1. BiSbTe3 (#160): TPSS (remark: doubtful: it includes the strain energy of another functional's geometry) formation energy -0.18 eV atom⁻¹
2. PbZnSe2 (P3m1): vdW-DF-cx volume 29.3 Å^3/atom
3. CsCl-type nickel monoaluminide, -2.4% uniaxial strain along [001]: PBEsol volume 11.7 Å^3/atom; vs measured: unstrained NiAl (Pm-3m): volume = 11.96 Å³/atom (diffraction)
4. TaLi2SbO6 (#146): PET-OMat-S (machine-learned potential) volume 10.7 Å^3/atom
5. CuFeCl4 (Cmmm): revPBE mean density of states in a window of roughly ±0.2 eV centred on EF 0.672 states/eV per atom, spin polarization P close to the Fermi level -2.35 %, largest local magnetic moment (spin contribution) 3.692 Bohr magnetons
6. Ta6AsP5 (#189): PBEsol a 5.673 Å, unit cell dimension c 6.745 Å, density 11.62 g/cm3, nearest-neighbor distance averaged over all atoms 2.514 Å, min. P–1NN distance 2.501 Å, longest P–X distance (X = first-shell neighbor) 2.534 Å
7. MoWNb2S8 (#8), -1.2% biaxial strain in the (100) plane: PBE+D3(BJ) (remark: doubtful) mean density of states in a window of roughly ±0.4 eV centred on EF 0.435 states/eV per atom
8. Bi3AsSe6, 2D slab, +4.8% uniaxial strain along a shortest lattice vector, other dimensions held: PBE strain energy 12.56 meV atom⁻¹, uniaxial stress (tension positive) 2.891 N/m
9. CoPtRu2Si4 (#6): PW91 (remark: doubtful: it includes the strain energy of another functional's geometry) formation energy -0.59 eV atom⁻¹
10. macedonite (lead titanate), +2% biaxial strain in the (001) plane: GW (G0W0@PBE) calculated smallest direct gap 3.353 eV
11. Ge3Si7 (R3m): Tersoff (force field) (remark: without LO-TO splitting) ω_max(Γ) 524 cm-1; vs measured: Ge3Si7 (alloy, Fd-3m): highest zone-centre phonon = 499 cm⁻¹ (film, Raman)
12. NbInS4 (#166): optB88-vdW mean density of states in a window of roughly ±0.2 eV centred on EF 0.449 states/eV per atom
13. CoFeLi2P2 (#115), -0.5% biaxial strain in the (001) plane: PBE a 3.655 Å, unit cell dimension c 5.853 Å, density 4.047 g/cm3, nearest-neighbor distance averaged over all atoms 2.338 Å, min. Li–1NN distance 2.598 Å, longest Li–X distance (X = first-shell neighbor) 2.721 Å
14. Hg2MgS3 (#156): SevenNet-l3i5 (machine-learned potential) volume 25.8 Å^3/atom
15. NbSnS4, sheet: r2SCAN mean density of states in a window of roughly ±0.2 eV centred on EF 0.419 states/eV per atom
16. CoAsP (#4), -3.6% biaxial strain in the (001) plane, other dimensions held: PBE strain energy 49.62 meV atom⁻¹
17. Ni3CoHf6Si6 (#8), +0.75% biaxial strain in the (001) plane: PBEsol mean density of states in a window of roughly ±0.4 eV centred on EF 0.528 states/eV per atom, strain energy 1.690 meV atom⁻¹, average in-plane normal stress (+ tensile, − compressive) 2.574 GPa
18. Bi3Ni2 (#164), on the lattice of Ni2In3: PBEsol mean density of states in a window of roughly ±0.2 eV centred on EF 0.453 states/eV per atom
19. C (R-3m), -0.8% biaxial strain in the (0001) plane: rev-vdW-DF2 strain energy 4.557 meV atom⁻¹, average in-plane normal stress (+ tensile, − compressive) -10.08 GPa
20. AgTe (#216), on the lattice of AgSe: PBEsol calculated band gap Eg 0.00 eV; vs measured: unstrained AgTe (orthorhombic, Pnma): band gap = 0.73 eV
21. FePdCo2 (#11): PBEsol density 9.773 g/cm3, nearest-neighbor distance averaged over all atoms 2.474 Å, a 5.161 Å, cell length b 2.593 Å, unit cell dimension c 7.547 Å, conventional-cell β 109.5 degrees
22. NiRuBr6, 2D slab: PBE ionization energy 5.80 eV
23. MgO (magnesium oxide) (#225): PBE+SOC Poisson's ratio (Voigt–Reuss–Hill average) 0.188, longitudinal sound velocity vl (polycrystalline) 9.455 km/s, vt (polycrystal) 5.860 km/s, Debye temperature from elastic wave velocities 906.1 K; vs measured: Poisson's ratio = 0.18 (295 K, Voigt-Reuss-Hill average of measured elastic constants), longitudinal speed of sound = 9.699 km/s (rock salt, 298 K, Hill average of single-crystal elastic constants, ultrasonic pulse), transverse speed of sound = 5.968 km/s (polycrystal, 99.95% dense, 295 K, ultrasonic interferometry), Debye temperature = 950 K (cubic, single crystal)
24. cubic germanium telluride (#225): AM05 (remark: doubtful: it includes the strain energy of another functional's geometry) energy relative to the R3m phase 10.48 meV atom⁻¹
25. Ta2LuScO8 (#44): PBE volume 12.6 Å^3/atom
26. Na3BiO4 (Cmmm), -0.8% biaxial strain in the (001) plane: PBEsol a 6.659 Å, cell length b 9.331 Å, unit cell dimension c 3.321 Å, density 5.504 g/cm3, nearest-neighbor distance averaged over all atoms 2.215 Å, min. Na–1NN distance 2.339 Å
27. W2Hf2N5 (#12), +1.5% biaxial strain in the (001) plane: PET-OMat-S (machine-learned potential) strain energy 7.014 meV atom⁻¹, average in-plane normal stress (+ tensile, − compressive) 6.459 GPa
28. rutile tin dioxide, +3% uniaxial strain along [001]: MS2 hole conductivity effective mass (directional harmonic mean) 1.406 m_0, strain energy 10.15 meV atom⁻¹, uniaxial stress (+ tensile, − compressive) 8.892 GPa
29. SnHfMg2O6 (#146): HSE06+D3(BJ) calculated smallest direct gap 5.411 eV
30. Sc3Ga2N5 (C2/m), -2.25% biaxial strain in the (001) plane, other dimensions held: WC hole conductivity effective mass (directional harmonic mean) 0.477 m_0
31. HfSe (P-6m2): PBEsol (remark: without LO-TO splitting) ω_max(Γ) 220 cm-1
32. SnHfO4 (#6): SevenNet-l3i5 (machine-learned potential) (remark: doubtful: it relaxed to a cell whose proportions differ from the given one's by over 8%) configurational energy relative to the ordered P21/m structure containing 40% unlike pairs 5.554 meV atom⁻¹